* Sr2RuGa (space group R3m), +0.75% biaxial strain in the (0001) plane: PET-MAD-S 1.6 (machine-learned potential) (remark: without LO-TO splitting) top optical phonon 224 cm-1
* orthorhombic NiGe (space group Pnma), -3% biaxial strain in the (001) plane: r2SCAN calculated band gap 0.00 eV
* Pb5SnS4Se2 (space group P-3m1, trigonal): SOGGA (remark: without LO-TO splitting) top optical phonon 228 cm-1
* In4NSb2As (space group Pm, monoclinic): PBEsol longitudinal speed of sound in a polycrystal 3.756 km/s, transverse speed of sound in a polycrystal 1.946 km/s, elastic Debye temperature 216.1 K
* wurtzite InAs, uniaxial strain ε = -1.6% along [0001]: PBEsol lowest optical phonon at the zone centre (negative if imaginary) 36.15 cm⁻¹
* Co2HfSi2 (space group I4/mmm): PBEsol lattice constant a 3.689 Å, lattice constant c 9.522 Å, density 9.035 g/cm³, mean distance to the nearest neighbour 2.342 Å, shortest distance from Co to its first shell of neighbours 2.214 Å, longest distance from Co to its first shell of neighbours 2.214 Å
* Sr4Se2BrCl3 (space group Cm, monoclinic): r2SCAN volume 31.5 Å³/atom
* Ti3W5 (space group Cmmm, orthorhombic): r2SCAN density 13.94 g/cm³, mean distance to the nearest neighbour 2.732 Å, lattice constant a 6.315 Å, lattice constant b 8.940 Å, lattice constant c 4.485 Å, mean distance from the Ti site to its 8 nearest neighbours 2.742 Å
* Sc2Cu2S2TeSe (space group Cm, monoclinic): r2SCAN+SOC calculated band gap 0.53 eV
* CsYS2 (space group P6_3/mmc, hexagonal): r2SCAN (remark: without LO-TO splitting) top optical phonon 310 cm-1
* SrPdO3 (space group P6_322, hexagonal): LDA energy of formation -1.78 eV/atom
* InAlTe3 (space group P2_1/m, monoclinic), in the BiAlTe3 lattice: r2SCAN calculated smallest direct gap 0.933 eV
* K2ThSnSe3S (space group Pm, monoclinic): PBEsol volume 29.6 Å³/atom
* Ag2MgSiO4 (space group I-42m, tetragonal): r2SCAN lowest optical phonon at the zone centre (negative if imaginary) 34.69 cm⁻¹
* Ti3FeRh2 (space group P4/mmm): HSE06 energy of formation -0.61 eV/atom
* Al4Ga4P3As4Sb (space group Pm, monoclinic): PBEsol+D3 hole mass (harmonic mean over directions) 0.222 m_e
* Tl2ZnGeS4 (space group I-42m, tetragonal): LDA volume 22.1 Å³/atom
* MgCd5S6 (space group Cm), -1.2% biaxial strain in the (010) plane: PBEsol static permittivity 9.0
* ordered InAs0.25Sb0.75 (space group P-4m2, tetragonal): PET-OMAD-S (machine-learned potential) bulk modulus 43 GPa
* SrGeBr6 (space group Fm-3m, cubic): LDA (remark: doubtful: it includes the strain energy of another functional's geometry) energy of formation -1.15 eV/atom
* MnZnSe2 (space group P-4m2, tetragonal): r2SCAN+rVV10 net moment 0.00 μB/atom
* Pd2CuZn (space group P4mm): LDA density of states within about 0.2 eV of the Fermi level 0.345 states/eV per atom, mean Fermi velocity 7.052 10⁵ m/s
* L12 TiPd3 (space group Pm-3m), +1.5% biaxial strain in the (111) plane: HSE06 volume 15.0 Å³/atom; vs lab value: unstrained TiPd3 (Pm-3m): volume 13.94 Å³/atom (diffraction)
* V4CoAg (space group P4/mmm, tetragonal): r2SCAN density of states within about 0.2 eV of the Fermi level 1.070 states/eV per atom
* MgHfN2 (space group I41/amd): optB88-vdW volume 11.4 Å³/atom
* Ti8In (space group I4/mmm, tetragonal): PBEsol energy of formation -0.06 eV/atom
* Ba2ZnSeO6 (space group Fm-3m): PET-OMat-S (machine-learned potential) lowest optical phonon at the zone centre (negative if imaginary) 105.3 cm⁻¹
* Ca2PtAu (space group Amm2, orthorhombic): HSEsol+SOC density of states within about 0.2 eV of the Fermi level 0.330 states/eV per atom, mean Fermi velocity 6.530 10⁵ m/s
* SnGe (space group Pmma), at 6 GPa: r2SCAN longest distance from Sn to its first shell of neighbours 2.709 Å, change in volume -8.699 %
* HfTiNb2Ge2 (space group I4mm): PET-MAD-S 1.6 (machine-learned potential) bulk modulus 136 GPa
* Pt2Te (space group P6_3/mmc, hexagonal), uniaxial strain ε = +3% along [1-100]: vdW-DF-cx density of states within about 0.2 eV of the Fermi level 0.505 states/eV per atom
* MnSi2 (space group P4/mmm, tetragonal): SCAN calculated band gap 0.00 eV